Simulation summary

| crystal | symmetry | theory | remark | result | measured |
|---|---|---|---|---|---|
| NaDyPb2 | I4/mmm | r2SCAN | - | formation energy from the elements -0.34 eV/atom | - |
| Cs2HgI4 | P21/m | r2SCAN+rVV10 | - | dn_avg/dP 87.63 10⁻³ per GPa; maximum acousto-optical figure of merit n⁶p²/(ρv³) for longitudinal sound waves 287.8 10⁻¹⁵ s³/kg; maximum n⁷p²/(ρv) for Brillouin scattering 1053.1 10⁻⁹ m² s/kg | - |
| Rb2Pd3Te4 | Fddd | r2SCAN | - | volume 32.1 Å3/atom | - |
| Pd3Be5 | P4/mmm | r2SCAN | - | formation energy from the elements -0.42 eV/atom | - |
| NaB5C | P4mm | r2SCAN | - | static dielectric constant κ 8.7 | - |
| LuScRu2 | Fm-3m | r2SCAN | - | mass density 10.17 g/cm³; signed distance to the hull of all other phases (positive above) 7 meV atom⁻¹; E_coh per atom 5.73 eV/atom; electronic density of states at the Fermi level N(E_F) 0.75 per eV per atom | - |
| Li3SbBr6 | C2/m | r2SCAN+rVV10 | - | formation energy from the elements -1.28 eV/atom | - |
| NaTaO3 | R3c | PBEsol | without LO-TO splitting | highest phonon wavenumber at q = 0 (without LO–TO splitting) 938 cm⁻¹ | - |
| LaRh4Al6 | P-6m2 | PBEsol | - | ω_ln 14.1 meV; λ_L (clean limit) 56 nm; intrinsic coherence length ξ_0 1862 nm; λ × mean-squared phonon energy 152 meV² | - |
| Cs2Li6SeS3 | Cm | r2SCAN+rVV10 | - | mass density 3.01 g/cm³; signed distance to the hull of all other phases (positive above) 49 meV atom⁻¹; E_coh per atom 3.35 eV/atom | - |
| Tl2DyCuSe3 | R3m | r2SCAN | - | formation energy from the elements -1.06 eV/atom | - |
| PrB2C2 | P4/mbm | r2SCAN | - | volume 11.3 Å3/atom | volume 11.07 Å³/atom (diffraction) |